Computed values

Crystal	Space group	lab value	Theory	Remark	Result
BaGd2ZnO5	Pnma	-	B3LYP	-	spin moment of Gd 6.88 μB
GdIn3	Pm-3m	-	DFT-r2SCAN	-	spin moment of Gd 7.21 μB
Ca4GdO(BO3)3	Cm	-	rev-vdW-DF2	-	spin moment of Gd 6.78 μB
Ba2GdInSe5	Cmc21	-	B3LYP	-	spin moment of Gd 6.99 μB
alpha-gadolinium dicarbide	-	-	r²SCAN+D4	-	spin moment of Gd 6.93 μB
orthorhombic gadolinium manganite	-	-	rVV10	-	spin moment of Gd 6.79 μB; spin moment of Mn 2.95 μB
orthorhombic gadolinium ferrite	-	-	PBE+D3	-	spin moment of Gd 6.78 μB; spin moment of Fe 3.51 μB
CsGdHgSe3	Cmcm	-	r²SCAN+D3	-	spin moment of Gd 6.99 μB
orthorhombic gadolinium scandium oxide	-	-	r²SCANh	-	spin moment of Gd 6.87 μB
K3GdF6	P21/c	-	BEEF-vdW	-	spin moment of Gd 6.82 μB
GdRh	Pm-3m	-	BEEF-vdW	-	spin moment of Gd 6.97 μB; spin moment of Rh 0.10 μB
GdCd4O(BO3)3	Cm	-	BLYP	-	spin moment of Gd 6.78 μB
hcp gadolinium metal	P63/mmc	ordered moment = 6.44 μB (single crystal, for Gd, local 4f moment by spin density integration, below saturation at unstated measurement temperature, excludes conduction electron polarization, polarized neutron diffraction)	PBE0	-	spin moment of Gd 7.56 μB
GdPdBi	F-43m	-	BEEF-vdW	-	spin moment of Gd 6.94 μB
GdNi	Cmcm	ordered moment = 0.12 μB (for Ni, roughly, spin and orbital parts together, opposite to the Gd moments, at 25 K, by x-ray magnetic circular dichroism, on a polycrystal)	r²SCAN0	-	spin moment of Gd 7.21 μB; spin moment of Ni 0.51 μB
Gd4GaSbS9	Aea2	-	r²SCAN+D4	-	spin moment of Gd 6.97 μB
GdAl2	Fd-3m	-	rev-vdW-DF2	-	spin moment of Gd 7.14 μB
GdScS3	Pnma	-	BLYP	-	spin moment of Gd 6.88 μB
GdPd3	Pm-3m	-	PBE0	-	spin moment of Gd 7.03 μB
GdPt	Pnma	-	DFT-PBEsol	-	spin moment of Gd 6.96 μB
Gd5Si3	P63/mcm	-	BLYP	-	spin moment of Gd 7.06 μB
C15 GdIr2	-	-	r²SCAN+rVV10	-	spin moment of Gd 7.11 μB
Gd-211 (Gd-211)	-	-	DFT-HSE06	-	spin moment of Gd 6.88 μB; spin moment of Cu 0.71 μB
Gd(NO3)(OH)2	P21	-	revPBE	it relaxed far from the starting structure	spin moment of Gd 6.85 μB
gadolinium monosilicide	Pnma	-	r²SCANh	-	spin moment of Gd 7.24 μB
barium gadolinium niobate	I4/m	-	revPBE+D3	-	spin moment of Gd 6.77 μB
GdPd	Cmcm	-	HSEsol	-	spin moment of Gd 7.11 μB
GdRh2	Fd-3m	-	HSE06+D3	-	spin moment of Gd 7.11 μB
hexagonal Laves phase GdRu2	-	-	DFT-PBEsol	-	spin moment of Gd 6.97 μB; spin moment of Ru 0.14 μB
CsGdCdSe3	Cmcm	-	BEEF-vdW	-	spin moment of Gd 6.88 μB
GdRh2Si2	I4/mmm	-	AM05	-	spin moment of Gd 6.99 μB
B1 gadolinium monoarsenide	-	-	optB86b-vdW	-	spin moment of Gd 6.94 μB